{"compound": "K2LaRuO6", "space_group": "Fm-3m, cubic", "method": "GGA-PBEsol", "volume [Å³ per atom]": 15.1}
{"compound": "SnTe", "space_group": "Pnma, orthorhombic", "system": "P = 1 GPa", "measured": "SnTe (Fm-3m) at ambient pressure: volume = 31.45 Å³/atom (diffraction)", "method": "rVV10", "volume [Å³ per atom]": 32.8}
{"compound": "BaBiO2Cl", "space_group": "Cmcm", "method": "PET-MAD-S 1.6 (machine-learned potential)", "volume [Å³ per atom]": 22.1}
{"compound": "Na2ThP2", "space_group": "P-3m1", "method": "PET-OMat-S (machine-learned potential)", "volume [Å³ per atom]": 24.8}
{"compound": "ordered Al0.5In0.5O", "space_group": "I4mm, tetragonal", "system": "ε_[110] = -2%, uniaxial", "method": "r²SCAN", "volume [Å³ per atom]": 14.8}
{"compound": "ordered NbTe0.5Se1.5", "space_group": "P3m1, trigonal", "method": "BEEF-vdW", "volume [Å³ per atom]": 24.3}
{"compound": "Ba2ZrSnO6", "space_group": "Fm-3m", "system": "at 4.5 GPa", "method": "PET-MAD-S 1.6 (machine-learned potential)", "volume [Å³ per atom]": 14.1}
{"compound": "Rb2InScS4", "space_group": "P2/m, monoclinic", "method": "GGA-PBEsol", "volume [Å³ per atom]": 24.2}
{"compound": "Cd4SnS5", "space_group": "I4/mmm, tetragonal", "method": "AM05", "volume [Å³ per atom]": 20.7}
{"compound": "Nb3Ru", "space_group": "Immm, orthorhombic", "method": "HSE", "volume [Å³ per atom]": 16.6}
{"compound": "ZnMoN2", "space_group": "P63/mmc, hexagonal", "system": "biaxially strained by -1.5% in the (10-10) plane", "method": "HSE", "volume [Å³ per atom]": 9.5}
{"compound": "BaMg2SeS2", "space_group": "Immm, orthorhombic", "system": "ε_[001] = +3%, uniaxial", "method": "LDA", "volume [Å³ per atom]": 23.2}
{"compound": "YHgGa2Al", "space_group": "F222, orthorhombic", "method": "r2SCAN+D3(BJ)-ATM", "volume [Å³ per atom]": 19.7}
{"compound": "YMgB4", "space_group": "P6/mmm, hexagonal", "system": "1/1 superlattice", "method": "MS-PBEl", "volume [Å³ per atom]": 10.9}
{"compound": "ordered CuIn0.5Ga0.5Te2", "space_group": "I-42m, tetragonal", "system": "biaxially strained by +0.5% in the (001) plane", "method": "PET-MAD-S 1.6 (machine-learned potential)", "volume [Å³ per atom]": 28.9}
{"compound": "Na2PdClBr3", "space_group": "Amm2, orthorhombic", "method": "r²SCAN", "volume [Å³ per atom]": 27.1}
{"compound": "CsNa2InCl6", "space_group": "R3, rhombohedral", "method": "GGA-PBEsol", "volume [Å³ per atom]": 28.4}
{"compound": "MgNb2Rh3", "space_group": "P4/mmm, tetragonal", "method": "r2SCAN+rVV10", "volume [Å³ per atom]": 15.3}
{"compound": "AgCu2AsTe4", "space_group": "I-42m, tetragonal", "system": "biaxially strained by +0.8% in the (001) plane", "method": "GGA-PBEsol", "volume [Å³ per atom]": 27.4}
{"compound": "Al3P2As", "space_group": "I-4m2, tetragonal", "system": "biaxially strained by +0.5% in the (110) plane", "method": "LDA", "volume [Å³ per atom]": 20.9}
{"compound": "AlN", "space_group": "F-43m", "system": "at 8 GPa", "measured": "AlN (P63mc) at ambient pressure: volume = 10.43 Å³/atom (diffraction)", "method": "PET-OMat-S (machine-learned potential)", "volume [Å³ per atom]": 10.3}
{"compound": "Cu2PtNiAl2", "space_group": "P4mm, tetragonal", "method": "vdW-DF2", "volume [Å³ per atom]": 14.3}
{"compound": "Ta3Cu", "space_group": "P4/mmm", "method": "SOGGA", "volume [Å³ per atom]": 16.1}
{"compound": "GeSe2", "space_group": "I-42d, tetragonal", "method": "SCAN+rVV10", "volume [Å³ per atom]": 26.8}
{"compound": "WPt2Cu", "space_group": "P4/mmm, tetragonal", "method": "SG4", "volume [Å³ per atom]": 14.2}
{"compound": "MgHg2Zn3S6", "space_group": "Cm, monoclinic", "method": "r²SCAN", "volume [Å³ per atom]": 22.0}
{"compound": "CsRbCaCl4", "space_group": "I4mm, tetragonal", "system": "biaxially strained by -2.4% in the (001) plane", "method": "GGA-PBEsol", "volume [Å³ per atom]": 32.3}
{"compound": "HfZr2PbO8", "space_group": "I-42m, tetragonal", "system": "P = 10 GPa", "method": "GGA-PBEsol", "volume [Å³ per atom]": 11.0}
{"compound": "In6WO12", "space_group": "R-3, rhombohedral", "measured": "volume = 12.19 Å³/atom (diffraction)", "method": "GGA-PBEsol", "volume [Å³ per atom]": 12.3}
{"compound": "quaternary Heusler CrFeCoGa", "space_group": "F-43m", "method": "GGA-PBEsol", "remark": "doubtful", "volume [Å³ per atom]": 11.5}
{"compound": "ordered AlP0.5As0.5", "space_group": "P-4m2, tetragonal", "system": "P = 1 GPa", "method": "GGA-PBEsol", "volume [Å³ per atom]": 21.4}
{"compound": "FeIn", "space_group": "Pm-3m, cubic", "method": "SCAN", "volume [Å³ per atom]": 16.0}